First-principles data

SrNd2Ga2O7 in #14 by DFT (r2SCAN) → density 5.60 g/cm³, energy above competing phases 69 meV/atom
LiSc2Te4 in #227 by r²SCAN+rVV10 → density 4.80 g/cm³, energy above competing phases 92 meV/atom, cohesive energy 4.07 eV/atom, states at Fermi level 0.40 per eV per atom
YOBr in #129 by an estimate of Ce³⁺'s light (r²SCAN+U ΔSCF and a learned potential's force constants) → estimated Stokes shift of Ce³⁺ 0.15 eV, estimated width of each of Ce³⁺'s two emission bands at 300 K 159 meV
antifluorite Be2C by QSGW → calculated band gap 2.6 eV
elpasolite Cs2NaLuCl6 in #225 by r²SCAN+rVV10 → bulk modulus 25 GPa
TlS2 in #140 by r²SCAN+rVV10 → bulk modulus 37 GPa
Ru2HfGe in #225 by hybrid DFT (HSE06) → volume 15 Å³ per atom
LiHo3Se4 in #139 by DFT (r2SCAN) → bulk modulus 76 GPa
RbNbO3 in #99 by hybrid DFT (HSE06) → calculated least direct gap 4.07 eV, calculated band gap with spin-orbit coupling 3.07 eV
Re3B4 in #194, (10-10) slab by DFT (r2SCAN) → work function 4.9 eV
CaYHf8C3N7 in #10 by DFT (r2SCAN) → magnetic moment 0.0 μB per atom
Ba31CaTi7SiN32 in #1 by r²SCANh → volume 21 Å³ per atom